First-principles data

- 2H-WSe2 (P6_3/mmc, no. 194), arsenic incorporated on the selenium sublattice (As(Se)), 1 in 16: PBE+D3(BJ) theoretical largest eigenvalue gap in the neighborhood of the Fermi level 0.626 eV, theoretical HOMO-LUMO gap 0.000 eV [expt.: undoped WSe2 (2H, P63/mmc): band gap = 1.2 eV]
- Cd5 S6 Zn1 (P3m1, no. 156): PBEsol theoretical largest eigenvalue gap in the neighborhood of the Fermi level 1.135 eV, theoretical HOMO-LUMO gap 1.135 eV
- Bi2 Br1 O4 Y1 (P4/mmm, no. 123), selenium incorporated on the bromine sublattice (Se(Br)), 1 in 4: HSE06 (remark: doubtful: the moment doesn't fit the electron count, so bands are partly filled on this k-mesh) theoretical largest eigenvalue gap in the neighborhood of the Fermi level 1.497 eV, theoretical HOMO-LUMO gap 0.000 eV, total spin magnetic moment of the cell 0.500 μB, largest atomic spin magnetic moment 0.316 μB
- Ge1 Si6 (Cm, no. 8): HSE06@PBE (remark: doubtful: the k-points may have missed a band edge, or a crossing of bands) theoretical largest eigenvalue gap in the neighborhood of the Fermi level 1.156 eV, theoretical HOMO-LUMO gap 1.156 eV